Computed values

Within MACE-MPA-0 (machine-learned potential), WMoGe2Si2 (space group Amm2) is found to have a volume per atom of 14.4 Å³ per atom.
TaWS4 (space group Cm) was studied in PBE+D3(BJ), where its volume per atom equals 17.9 Å³ per atom.
Within MACE-MPA-0 (machine-learned potential), NiAl4 (space group R-3m) is found to have a volume per atom of 14.9 Å³ per atom.
YNi2Si2 (space group I4/mmm) was studied in DFT-PBEsol, where its volume per atom equals 14.6 Å³ per atom. When it is measured, the volume is 14.97 Å³/atom (diffraction).
Sn2SiGeO8 (space group Immm) was studied in SevenNet-0 (machine-learned potential), where its volume per atom equals 10.7 Å³ per atom.
Within DFT (LDA), diamond-cubic germanium is found to have a volume per atom of 21.8 Å³ per atom. As measured, Ge (Fd-3m) has a volume of 22.64 Å³/atom (298 K, diffraction).
Within DFT-PBE, Au3Bi (space group Pmmn) is found to have a volume per atom of 21.4 Å³ per atom.
CuSnO2 (space group P4mm) was studied in DFT (LDA), where its volume per atom equals 14.3 Å³ per atom.